DFT results

orthorhombic Sc2GaAl2P5 in Imm2, No. 44
functional: SevenNet-0 (machine-learned potential)
G_VRH: 16.89 GPa
Young's modulus E in the Hill approximation: 47.07 GPa
Poisson's ratio (Voigt–Reuss–Hill average): 0.393
polycrystalline longitudinal sound velocity: 5.996 km s⁻¹
polycrystalline transverse sound velocity: 2.515 km s⁻¹
Debye temperature from elastic constants: 298.2 K

Ag in Fm-3m
functional: GFN1-xTB (tight binding)
G_VRH: 23.69 GPa
Young's modulus E in the Hill approximation: 66.44 GPa
elastic stiffness coefficient c11: 133.2 GPa
elastic stiffness coefficient c12: 103.4 GPa
elastic stiffness coefficient c44: 32.29 GPa
Poisson's ratio (Voigt–Reuss–Hill average): 0.402
expt.: shear modulus 29 GPa (polycrystal, cast block, average over directions, torsion), Young's modulus 82.7 GPa (isotropic), C11 124 GPa (single crystal, 300 K), C12 92 GPa (cubic, single crystal, 298 K, adiabatic), C44 46.12 GPa (single crystal, 293 K, adiabatic), Poisson's ratio 0.37 (fcc, 298 K)